Relaxed structures from a DFT study of interstitial Co in Si (Fd-3m)

They can include metastable forms and reference structures, such as a clean host or a free molecule. Learned potentials proposed many of the starting structures, and made any amorphous part.

A periodic cell (CoSi54, charge -1), relaxed in r2SCAN with forces of up to 0.18 eV/Å left:
55
Lattice="8.1665 -8.1665 0 8.1665 0 8.1665 0 -8.1665 8.1665" pbc="T T T"
Si 7.49 -6.124 2.043
Si 4.767 -3.395 2.045
Si 2.032 -0.692 2.021
Si 8.847 -10.209 3.404
Si 6.127 -7.492 3.409
Si 3.398 -4.761 3.41
Si 10.242 -6.122 4.749
Si 7.486 -8.854 4.773
Si 4.763 -6.126 4.764
Si 2.039 -3.4 4.774
Si 7.483 -3.398 4.756
Si 4.766 -0.628 4.751
Si 8.827 -12.944 6.123
Si 6.109 -10.233 6.121
Si 11.583 -10.186 6.119
Si 3.399 -7.489 6.133
Si 8.863 -7.476 6.122
Si 6.126 -4.763 6.132
Si 7.481 -11.575 7.483
Si 4.769 -8.849 7.484
Si 10.214 -8.841 7.481
Si 2.041 -6.119 7.486
Si 7.484 -6.133 7.486
Si 12.933 -6.123 7.473
Si 4.756 -3.403 7.484
Si 10.21 -3.405 7.475
Si 7.486 -0.681 7.477
Si 8.842 -15.65 8.846
Si 3.406 -10.215 8.845
Si 8.848 -10.208 8.84
Si 14.286 -10.203 8.843
Si 11.575 -7.481 8.849
Si 8.852 -4.767 8.843
Si 6.119 -12.935 8.852
Si 11.575 -12.937 8.868
Si 6.115 -7.481 8.867
Si 10.204 -11.568 10.199
Si 12.924 -8.856 10.211
Si 7.489 -8.849 10.198
Si 4.764 -6.124 10.242
Si 10.203 -6.128 10.209
Si 7.497 -3.389 10.182
Si 14.323 -12.908 11.547
Si 11.536 -15.673 11.552
Si 8.86 -12.93 11.58
Si 6.119 -10.182 11.581
Si 11.573 -10.235 11.583
Si 8.83 -7.486 11.581
Co 12.947 -14.285 12.858
Si 12.931 -11.623 12.917
Si 10.21 -8.851 12.923
Si 7.446 -6.126 12.916
Si 14.299 -15.654 14.338
Si 11.558 -12.937 14.334
Si 8.847 -10.21 14.288

A periodic cell (CoSi54, charge +1, net moment 2 μB), relaxed in DD-RSH-CAM:
55
Lattice="8.1665 -8.1665 0 8.1665 0 8.1665 0 -8.1665 8.1665" pbc="T T T"
Si 7.482 -6.123 2.043
Si 4.765 -3.406 2.046
Si 2.006 -0.719 1.999
Si 8.847 -10.209 3.426
Si 6.123 -7.484 3.408
Si 3.403 -4.767 3.408
Si 7.48 -8.845 4.76
Si 4.763 -6.125 4.758
Si 10.184 -6.128 4.763
Si 2.047 -3.406 4.76
Si 7.482 -3.407 4.757
Si 4.76 -0.703 4.761
Si 8.852 -12.921 6.137
Si 6.135 -10.207 6.14
Si 11.558 -10.212 6.141
Si 3.402 -7.484 6.123
Si 8.839 -7.498 6.139
Si 6.123 -4.767 6.122
Si 7.492 -11.567 7.486
Si 10.2 -8.852 7.486
Si 4.764 -8.841 7.475
Si 2.047 -6.124 7.478
Si 7.479 -6.126 7.478
Si 12.929 -6.126 7.513
Si 4.763 -3.411 7.476
Si 10.177 -3.372 7.513
Si 7.517 -0.711 7.514
Si 8.846 -15.633 8.849
Si 11.56 -12.922 8.85
Si 3.424 -10.211 8.847
Si 14.268 -10.206 8.846
Si 6.133 -7.496 8.848
Si 8.848 -4.786 8.848
Si 6.135 -12.918 8.855
Si 8.845 -10.209 8.855
Si 11.556 -7.502 8.855
Si 10.204 -11.569 10.202
Si 7.488 -8.849 10.203
Si 12.929 -8.844 10.213
Si 4.764 -6.126 10.179
Si 10.212 -6.128 10.21
Si 7.523 -3.363 10.163
Si 11.523 -15.697 11.529
Si 14.338 -12.884 11.525
Si 8.846 -12.924 11.565
Si 6.133 -10.207 11.566
Si 11.56 -10.212 11.564
Si 8.847 -7.496 11.565
Co 12.943 -14.283 12.891
Si 12.933 -11.547 12.928
Si 10.213 -8.845 12.924
Si 7.51 -6.123 12.927
Si 14.327 -15.691 14.338
Si 11.531 -12.895 14.339
Si 8.846 -10.208 14.276

A periodic cell (CoSi54, net moment 1 μB), relaxed in DD-RSH-CAM:
55
Lattice="8.1665 -8.1665 0 8.1665 0 8.1665 0 -8.1665 8.1665" pbc="T T T"
Si 7.483 -6.127 2.033
Si 4.763 -3.404 2.035
Si 2.004 -0.718 2.001
Si 8.847 -10.208 3.43
Si 6.124 -7.488 3.404
Si 3.401 -4.764 3.404
Si 7.482 -8.847 4.763
Si 4.763 -6.126 4.751
Si 10.185 -6.124 4.764
Si 2.044 -3.404 4.763
Si 7.484 -3.403 4.753
Si 4.767 -0.701 4.765
Si 8.848 -12.924 6.139
Si 6.129 -10.209 6.139
Si 11.561 -10.209 6.14
Si 3.403 -7.486 6.125
Si 8.844 -7.495 6.139
Si 6.124 -4.766 6.125
Si 7.486 -11.569 7.488
Si 4.763 -8.847 7.477
Si 10.206 -8.85 7.489
Si 2.042 -6.126 7.477
Si 7.486 -6.125 7.476
Si 12.929 -6.126 7.493
Si 4.764 -3.403 7.477
Si 10.169 -3.361 7.502
Si 7.525 -0.722 7.502
Si 8.844 -15.643 8.849
Si 11.566 -12.928 8.847
Si 6.128 -7.489 8.847
Si 8.85 -4.776 8.848
Si 6.126 -12.929 8.853
Si 3.412 -10.209 8.851
Si 8.845 -10.21 8.858
Si 14.279 -10.206 8.851
Si 11.565 -7.49 8.854
Si 10.208 -11.57 10.202
Si 7.486 -8.846 10.202
Si 12.929 -8.847 10.201
Si 4.764 -6.125 10.179
Si 10.211 -6.125 10.199
Si 7.525 -3.364 10.166
Si 11.52 -15.699 11.534
Si 14.342 -12.883 11.531
Si 8.846 -12.929 11.568
Si 6.128 -10.207 11.569
Si 11.565 -10.211 11.57
Si 8.847 -7.489 11.568
Co 12.94 -14.286 12.89
Si 12.925 -11.55 12.932
Si 10.21 -8.846 12.919
Si 7.51 -6.129 12.93
Si 8.847 -10.208 14.287
Si 14.327 -15.687 14.355
Si 11.53 -12.901 14.355

A periodic cell (CoSi54, charge -1), relaxed in DD-RSH-CAM with forces of up to 0.15 eV/Å left:
55
Lattice="8.1665 -8.1665 0 8.1665 0 8.1665 0 -8.1665 8.1665" pbc="T T T"
Si 4.79 -3.407 2.028
Si 2.053 -0.677 2.038
Si 7.494 -6.118 2.059
Si 8.857 -10.201 3.414
Si 6.11 -7.508 3.386
Si 3.418 -4.75 3.406
Si 4.778 -6.126 4.75
Si 7.512 -3.399 4.746
Si 7.496 -8.83 4.765
Si 10.207 -6.124 4.764
Si 2.062 -3.396 4.762
Si 4.777 -0.687 4.76
Si 8.867 -12.931 6.129
Si 6.143 -10.215 6.118
Si 11.585 -10.209 6.126
Si 3.418 -7.484 6.127
Si 6.146 -4.763 6.117
Si 8.873 -7.499 6.156
Si 7.508 -11.566 7.481
Si 4.784 -8.851 7.474
Si 10.244 -8.87 7.482
Si 2.063 -6.129 7.482
Si 7.504 -6.122 7.484
Si 12.933 -6.144 7.488
Si 4.784 -3.407 7.479
Si 10.229 -3.403 7.475
Si 7.504 -0.689 7.488
Si 6.146 -12.943 8.837
Si 11.596 -12.947 8.845
Si 8.833 -10.211 8.848
Si 6.138 -7.488 8.849
Si 8.853 -15.643 8.856
Si 3.419 -10.206 8.851
Si 14.315 -10.217 8.851
Si 11.572 -7.46 8.866
Si 8.862 -4.752 8.852
Co 10.692 -9.328 9.74
Si 10.259 -11.572 10.163
Si 12.942 -8.879 10.175
Si 7.49 -8.846 10.196
Si 4.781 -6.134 10.201
Si 10.223 -6.094 10.205
Si 7.505 -3.4 10.204
Si 8.89 -12.903 11.549
Si 11.579 -15.651 11.579
Si 14.311 -12.938 11.568
Si 6.138 -10.203 11.569
Si 11.585 -10.214 11.607
Si 8.872 -7.49 11.562
Si 12.946 -11.577 12.917
Si 10.229 -8.847 12.938
Si 7.505 -6.134 12.931
Si 14.304 -15.661 14.301
Si 11.587 -12.941 14.289
Si 8.863 -10.205 14.294

A periodic cell (CoSi54, charge -1, net moment 2 μB), relaxed in DD-RSH-CAM with forces of up to 0.23 eV/Å left:
55
Lattice="8.1665 -8.1665 0 8.1665 0 8.1665 0 -8.1665 8.1665" pbc="T T T"
Si 7.503 -6.128 2.039
Si 4.777 -3.401 2.033
Si 2.06 -0.682 2.031
Si 8.863 -10.204 3.408
Si 6.151 -7.462 3.448
Si 3.416 -4.755 3.416
Si 7.51 -8.847 4.766
Si 4.767 -6.109 4.78
Si 10.222 -6.133 4.765
Si 2.063 -3.393 4.755
Si 7.487 -3.392 4.781
Si 4.775 -0.686 4.752
Si 8.88 -12.963 6.094
Si 6.138 -10.209 6.125
Si 11.578 -10.198 6.133
Si 3.407 -7.497 6.129
Si 8.844 -7.469 6.149
Si 6.123 -4.749 6.163
Si 7.477 -11.636 7.413
Si 10.216 -8.84 7.439
Si 13.011 -6.101 7.413
Si 4.776 -8.855 7.468
Si 2.059 -6.128 7.473
Si 7.486 -6.107 7.5
Si 4.761 -3.383 7.505
Si 10.229 -3.402 7.468
Si 7.506 -0.682 7.47
Si 8.865 -15.656 8.848
Si 8.734 -10.271 8.827
Si 3.415 -10.208 8.845
Si 11.646 -7.361 8.826
Si 6.142 -12.934 8.862
Si 11.578 -12.942 8.858
Si 14.318 -10.199 8.859
Si 6.12 -7.487 8.852
Si 8.86 -4.743 8.855
Co 10.671 -9.302 9.777
Si 10.192 -11.643 10.216
Si 7.468 -8.852 10.184
Si 13.019 -8.819 10.212
Si 4.772 -6.125 10.194
Si 10.224 -6.086 10.186
Si 7.503 -3.393 10.196
Si 8.892 -7.518 11.534
Si 11.583 -15.653 11.574
Si 14.332 -12.954 11.556
Si 8.834 -12.945 11.616
Si 6.133 -10.209 11.582
Si 11.629 -10.255 11.689
Si 13.008 -11.633 12.934
Si 10.232 -8.859 12.909
Si 7.522 -6.141 12.871
Si 14.341 -15.671 14.26
Si 11.584 -12.93 14.293
Si 8.87 -10.199 14.297

A periodic cell (CoSi54, net moment 3 μB), relaxed in DD-RSH-CAM:
55
Lattice="8.1665 -8.1665 0 8.1665 0 8.1665 0 -8.1665 8.1665" pbc="T T T"
Si 7.483 -6.125 2.037
Si 4.765 -3.404 2.038
Si 2.007 -0.715 2
Si 8.847 -10.208 3.43
Si 6.122 -7.486 3.403
Si 3.404 -4.767 3.403
Si 7.481 -8.844 4.761
Si 4.764 -6.125 4.754
Si 10.189 -6.121 4.761
Si 2.046 -3.407 4.761
Si 7.484 -3.404 4.756
Si 4.769 -0.7 4.762
Si 8.847 -12.925 6.137
Si 6.129 -10.209 6.137
Si 11.562 -10.21 6.139
Si 3.404 -7.484 6.124
Si 8.845 -7.494 6.138
Si 6.123 -4.767 6.124
Si 7.487 -11.568 7.488
Si 4.765 -8.844 7.477
Si 10.206 -8.85 7.489
Si 2.045 -6.124 7.476
Si 7.484 -6.127 7.476
Si 12.928 -6.127 7.489
Si 4.763 -3.406 7.476
Si 10.167 -3.358 7.507
Si 7.529 -0.724 7.507
Si 8.845 -15.638 8.848
Si 3.417 -10.209 8.849
Si 14.274 -10.206 8.849
Si 8.85 -4.781 8.848
Si 6.127 -12.929 8.852
Si 11.563 -12.925 8.85
Si 8.846 -10.21 8.856
Si 6.13 -7.492 8.851
Si 11.564 -7.491 8.853
Si 10.205 -11.567 10.204
Si 7.489 -8.85 10.204
Si 12.928 -8.847 10.204
Si 4.763 -6.126 10.181
Si 10.21 -6.126 10.203
Si 7.521 -3.367 10.166
Si 11.524 -15.697 11.539
Si 14.337 -12.886 11.535
Si 8.844 -12.925 11.569
Si 6.132 -10.21 11.569
Si 11.56 -10.208 11.57
Si 8.848 -7.493 11.569
Co 12.94 -14.286 12.892
Si 12.922 -11.55 12.929
Si 10.211 -8.845 12.923
Si 7.506 -6.132 12.928
Si 14.326 -15.689 14.346
Si 11.53 -12.899 14.346
Si 8.847 -10.208 14.285

A periodic cell (CoSi54, charge -1), relaxed in DD-RSH-CAM with forces of up to 0.16 eV/Å left:
55
Lattice="8.1665 -8.1665 0 8.1665 0 8.1665 0 -8.1665 8.1665" pbc="T T T"
Si 4.787 -3.413 2.027
Si 2.056 -0.679 2.038
Si 7.494 -6.117 2.061
Si 8.861 -10.204 3.415
Si 6.114 -7.509 3.392
Si 3.42 -4.761 3.406
Si 7.509 -3.4 4.749
Si 7.504 -8.83 4.766
Si 4.779 -6.133 4.755
Si 10.205 -6.122 4.764
Si 2.068 -3.399 4.761
Si 4.768 -0.69 4.762
Si 8.873 -12.941 6.122
Si 6.15 -10.217 6.114
Si 11.575 -10.205 6.133
Si 3.416 -7.485 6.134
Si 6.141 -4.762 6.119
Si 8.876 -7.497 6.162
Si 7.511 -11.575 7.469
Si 4.784 -8.86 7.469
Si 10.244 -8.869 7.499
Si 2.064 -6.125 7.491
Si 7.5 -6.121 7.482
Si 12.946 -6.133 7.471
Si 4.779 -3.404 7.478
Si 10.233 -3.404 7.467
Si 7.499 -0.688 7.49
Si 6.15 -12.941 8.835
Si 3.419 -10.21 8.85
Si 6.13 -7.486 8.844
Si 8.865 -4.754 8.846
Si 8.852 -15.645 8.859
Si 11.59 -12.933 8.851
Si 8.817 -10.216 8.853
Si 14.309 -10.215 8.858
Si 11.587 -7.448 8.85
Co 10.645 -9.271 9.783
Si 10.258 -11.553 10.168
Si 12.935 -8.874 10.175
Si 7.472 -8.85 10.194
Si 4.773 -6.13 10.198
Si 10.225 -6.099 10.196
Si 7.51 -3.398 10.199
Si 8.891 -12.897 11.548
Si 11.578 -15.648 11.581
Si 14.325 -12.95 11.557
Si 6.13 -10.21 11.575
Si 11.595 -10.221 11.623
Si 8.883 -7.508 11.552
Si 12.966 -11.585 12.909
Si 10.233 -8.855 12.947
Si 7.518 -6.15 12.92
Si 14.308 -15.665 14.291
Si 11.593 -12.935 14.278
Si 8.859 -10.205 14.296

A periodic cell (CoSi54, charge -1, net moment 2 μB), relaxed in DD-RSH-CAM with forces of up to 0.24 eV/Å left:
55
Lattice="8.1665 -8.1665 0 8.1665 0 8.1665 0 -8.1665 8.1665" pbc="T T T"
Si 7.499 -6.124 2.041
Si 4.771 -3.395 2.035
Si 2.059 -0.68 2.038
Si 8.862 -10.201 3.409
Si 6.126 -7.45 3.448
Si 3.407 -4.76 3.403
Si 2.065 -3.394 4.749
Si 4.771 -0.688 4.747
Si 7.49 -8.849 4.752
Si 4.747 -6.1 4.784
Si 10.222 -6.112 4.75
Si 7.478 -3.37 4.782
Si 8.889 -12.957 6.1
Si 11.577 -10.2 6.123
Si 3.402 -7.489 6.141
Si 8.8 -7.424 6.104
Si 6.151 -10.212 6.151
Si 6.121 -4.744 6.153
Si 10.179 -8.809 7.343
Si 7.516 -11.619 7.45
Si 12.99 -6.143 7.45
Si 4.774 -8.851 7.476
Si 2.06 -6.12 7.488
Si 7.47 -6.092 7.496
Si 4.759 -3.377 7.505
Si 10.224 -3.398 7.476
Si 7.496 -0.681 7.487
Si 3.411 -10.204 8.848
Si 8.773 -10.182 8.802
Si 6.117 -7.476 8.847
Si 11.559 -7.408 8.808
Si 8.864 -15.654 8.856
Si 6.136 -12.932 8.86
Si 11.595 -12.947 8.868
Si 14.325 -10.214 8.874
Si 8.851 -4.742 8.851
Co 10.858 -9.481 9.61
Si 7.464 -8.835 10.174
Si 4.777 -6.131 10.201
Si 10.207 -6.089 10.178
Si 7.511 -3.4 10.204
Si 10.252 -11.64 10.252
Si 13.021 -8.875 10.257
Si 8.889 -7.517 11.528
Si 11.579 -15.65 11.575
Si 14.336 -12.96 11.556
Si 8.825 -12.915 11.61
Si 6.134 -10.198 11.57
Si 11.635 -10.256 11.748
Si 10.225 -8.85 12.93
Si 7.525 -6.145 12.887
Si 13.017 -11.643 12.965
Si 14.332 -15.678 14.264
Si 11.586 -12.945 14.318
Si 8.86 -10.19 14.309

A periodic cell (CoSi54, net moment 1 μB), relaxed in r2SCAN:
55
Lattice="8.1665 -8.1665 0 8.1665 0 8.1665 0 -8.1665 8.1665" pbc="T T T"
Si 7.484 -6.124 2.043
Si 4.764 -3.407 2.042
Si 2.041 -0.682 2.036
Si 8.845 -10.212 3.399
Si 6.117 -7.488 3.408
Si 3.405 -4.777 3.413
Si 7.489 -8.849 4.755
Si 4.765 -6.131 4.769
Si 10.207 -6.127 4.757
Si 2.041 -3.402 4.757
Si 7.483 -3.397 4.767
Si 4.76 -0.68 4.757
Si 8.852 -12.933 6.122
Si 6.124 -10.199 6.125
Si 11.57 -10.208 6.128
Si 3.405 -7.486 6.135
Si 8.844 -7.487 6.127
Si 6.124 -4.764 6.125
Si 7.473 -11.582 7.466
Si 4.767 -8.85 7.488
Si 10.209 -8.845 7.485
Si 2.04 -6.121 7.486
Si 7.481 -6.127 7.474
Si 12.946 -6.111 7.464
Si 4.767 -3.401 7.475
Si 10.208 -3.409 7.486
Si 7.482 -0.681 7.489
Si 11.576 -12.92 8.845
Si 8.826 -10.223 8.828
Si 14.277 -10.207 8.848
Si 6.137 -7.489 8.847
Si 11.591 -7.468 8.823
Si 8.838 -4.776 8.845
Si 8.844 -15.651 8.852
Si 6.126 -12.931 8.853
Si 3.404 -10.213 8.852
Si 10.213 -11.561 10.207
Si 7.5 -8.845 10.208
Co 10.223 -8.838 10.153
Si 12.913 -8.848 10.207
Si 4.767 -6.126 10.2
Si 10.203 -6.135 10.207
Si 7.481 -3.404 10.2
Si 11.569 -15.652 11.565
Si 8.842 -12.92 11.579
Si 14.291 -12.932 11.565
Si 6.128 -10.208 11.574
Si 11.575 -10.218 11.615
Si 8.838 -7.479 11.613
Si 12.94 -11.577 12.933
Si 10.208 -8.846 12.938
Si 7.476 -6.119 12.933
Si 14.293 -15.663 14.291
Si 11.564 -12.93 14.288
Si 8.844 -10.21 14.302
